Formula, Symmetry, System, Functional, Remark, Result, experiment
SrZrO3, Pnma, "(101) surface, slab: large", the study of adsorption in HSE06+D4 (starting from r2SCAN's structures), at this coverage, "H* adsorption energy ΔE_ads (hybrid DFT, HSE06+D4) 0.36 eV", -
NiAs-type CuSn (21-30), -, -, r²SCAN, -, surface energy per unit area 0.79 J/m^2, -
Mn4Ni15Sb (001), "P4/mmm, no. 123", -, r²SCAN, -, work function Φ 4.47 eV, -
yttrium indium oxide (YInO3), "R-3, no. 148", start: r²SCAN, GW (G0W0 from r2SCAN), -, computed band gap 5.06 eV, "YInO3 (P63cm): band gap = 3.8 eV (powder, diffuse reflectance edge)"
GdRhTe, "Pnma, no. 62", -, r2SCAN+rVV10, the magnetic order is undecided, largest atom-resolved magnetic moment 7.05 μ_B; magnetization 1.27 T; unsigned degree of spin polarisation at EF 69 %; magnetic energy difference ΔE = E_other − EFM (lowest-energy other order) 2 meV per magnetic atom, -
Ba4Cu, "Cmce, no. 64", -, r²SCAN, -, E_surf for the lowest-energy termination of the most easily formed face 0.28 J/m^2; electron work function for the energetically most favorable surface orientation and termination 2.50 eV, -
Ag3Al5, "Cm, no. 8", -, r2SCAN+rVV10, -, density 5.88 g/cm³; energy relative to competing phases 12 meV/atom; cohesive energy (E_coh) 3.55 eV per atom; electronic DOS g(EF) 0.22 per eV per atom, -
SrAgGe2, Cmcm, -, r²SCAN, -, net magnetic moment μ 0.00 μB per atom, -